First-principles data

Experimentally, GeSb4Te7 (amorphous) has an optical gap of 0.5 eV (film, optical transmission). We ran HSE06@PBE on hexagonal GeSb4Te7 (P-3m1) (+0.5% biaxial strain in the (0001) plane) (remark: doubtful: the step to a band edge, which was taken from another method's bands, may not hold here) and found that its computed band gap E_g is 0.22 eV. When ordered PtSi0.75Ge0.25 (Pm) (+3% equibiaxial strain in (001)) is calculated with PET-OMAD-S (machine-learned potential), the atomic volume is 15.6 Å^3/atom. We ran PBEsol on La2ZnTiO6 (lanthanum zinc titanate) (Fm-3m) and found that its E_f is -2.96 eV/atom. We ran EAM (force field) on h-TiAl2 (ε_[010] = -2%, uniaxial) and found that its elastic strain energy is 2.319 meV per atom and its σ_uniaxial (tensile > 0) is -2.205 GPa. When Ga (Cmce) (at 8 GPa) is calculated with r2SCAN, the frequency of the lowest Γ-point optical mode (negative values denote imaginary frequencies) is 85.78 cm-1. We ran PBEsol on CaHgBiF (P4/nmm) (lattice fixed to that of CaCdBiF) and found that its density of states N(E) averaged over approximately E_F ± 0.2 eV is 0.166 states/eV per atom. When T′-phase lanthanum cuprate (ε_[110] = +3.6%, uniaxial) is calculated with PBEsol (remark: doubtful), the mean transverse normal strain is -0.859 %. Measurements on unstrained FeCO3 (R-3c) find a volume of 9.75 Å³/atom (diffraction). When siderite (ferrous carbonate) (ε_[1-100] = +1.5%, uniaxial) is calculated with PBEsol, the atomic volume is 9.4 Å^3/atom.